DFT results

Formula; Space group; System; Theory; Calculated minimum direct energy gap [eV]; experiment
rock-salt BaS; Fm-3m; at 1 GPa; PBEsol+D3; 2.275; BaS (NaCl structure, Fm-3m) at ambient pressure: smallest direct gap = 3.94 eV (2 K, at X)
B3 AlP; -; -; PBE+D3(BJ); 3.338; smallest direct gap = 3.56 eV (300 K)
tetragonal Pb2InTaO6; P4/mmm; -; HSE06@PBE; 3.639; -
trigonal ordered AlSe0.75S0.25; P3m1; keeping the Ga4Se3S lattice; PBE+D3(BJ); 1.860; -
orthorhombic Rb2PtS2; Immm; uniaxially strained by -3.6% along [100]; DFT-PBEsol; 1.747; -
ZrPtS2Se2; -; two-dimensional structure, biaxially strained in plane by -0.75%; HSE06@PBE; 1.768; -
corundum-type In2O3; R-3c; -; DFT-PBEsol; 1.142; In2O3 (cubic bixbyite, Ia-3): band gap = 2.7 eV (single crystal, photoemission)
rhombohedral Li2ZrWO6; R3; under biaxial strain of -1% in the (0001) plane; HSE06@PBE; 5.125; -
CdSnGe2O4; Cm; -; HSE06@PBE; 1.821; -
monoclinic ordered Ge2.5Si0.5N4; Pm; uniaxially strained by +2% along [001]; HSE06@PBE; 3.590; -
Pb2ZrGeN4; Cm; -1% biaxial strain in the (100) plane; HSE06@PBE; 2.977; -
orthorhombic HfSiO4; Cmmm; -; HSEsol; 3.460; -
tetragonal ordered In0.5Ga0.25Al0.25P; P-4m2; -; DFT-PBEsol; 1.261; -
orthorhombic PbSiO4; Cmmm; keeping the HfSiO4 lattice; DFT-HSE06; 2.080; -
tetragonal NaAu2N; P4/mmm; -; DFT-HSE06; 0.183; -
rhombohedral PbSnSe2; R3m; -; HSE06@PBE; 1.327; -
orthorhombic Al2B2N3P; Pmm2; P = 1 GPa; HSE06@PBE; 2.699; -
monoclinic MgCd5S3Te3; Pm; -; r2SCANh; 1.610; -
orthorhombic Ba3HfTi2O9; Pmm2; uniaxially strained by +1.6% along [010]; B3LYP; 4.188; -
tetragonal Ge2ZrSnO6; P4/mmm; -; HSE06@PBE; 3.012; -
rhombohedral BaAl2ZrO6; R32; -; AM05; 3.094; -
tetragonal SiS2; I-42d; -; HSE06+D3(BJ); 4.462; -
wurtzite AlSb; P6_3mc; -; GW (G0W0@PBE); 1.647; AlSb (phase not stated): smallest direct gap = 2.38 eV (25 K)
tetragonal LaAgTa2O7; I-4m2; uniaxially strained by -1% along [110]; HSEsol; 2.668; -
BaH2; Fm-3m; -; DFT-PBE; 2.099; -
Hf2ZrSiO8; Pmm2; on the lattice of Hf2ZrTiO8; DFT-r2SCAN; 1.942; -
tetragonal ordered Hf0.5Zr0.5O2; P-4m2; -; TPSS; 4.625; -
AlN; -; under biaxial strain of -1.6% in the (0001) plane; GW (G0W0@LDA); 6.414; unstrained AlN (2H, P63mc): band gap = 6.2 eV (direct)
monoclinic ordered SrHf0.5Zr0.5O3; P2_1/c; under biaxial strain of +1.6% in the (001) plane; DFT (LDA); 3.594; -
rhombohedral ScGaO3; R32; keeping the ScAlO3 lattice; DFT-r2SCAN; 4.993; -
orthorhombic BAl3PSbAs2; Amm2; -; HSE06@PBE; 1.583; -
monoclinic ZrPtS4; P2/m; -; PBE0@PBE; 2.213; -